* HfSiC2 in No. 8: WC calculated largest spacing between adjacent energy levels near the Fermi level 0.877 eV, calculated energy gap between occupied and unoccupied states 0.877 eV
* ordered In0.5GaAl0.5O3 in No. 146, neutral In_Al, 40-atom supercell: HSE06@PBE calculated largest spacing between adjacent energy levels near the Fermi level 4.227 eV, calculated energy gap between occupied and unoccupied states 4.227 eV
* GaS in No. 166, +2.4% biaxial strain in the (0001) plane: HSE03 calculated largest spacing between adjacent energy levels near the Fermi level 1.550 eV, calculated energy gap between occupied and unoccupied states 1.550 eV; vs measured: GaS (3-layer polytype, R-3m): band gap 2.55 eV (film, room-temperature photoluminescence)
* In3Al2PAs4 in Cm, neutral P-on-As antisite (next to 4 In), 30-atom cell: HSE06@PBE calculated largest spacing between adjacent energy levels near the Fermi level 1.236 eV, calculated energy gap between occupied and unoccupied states 1.236 eV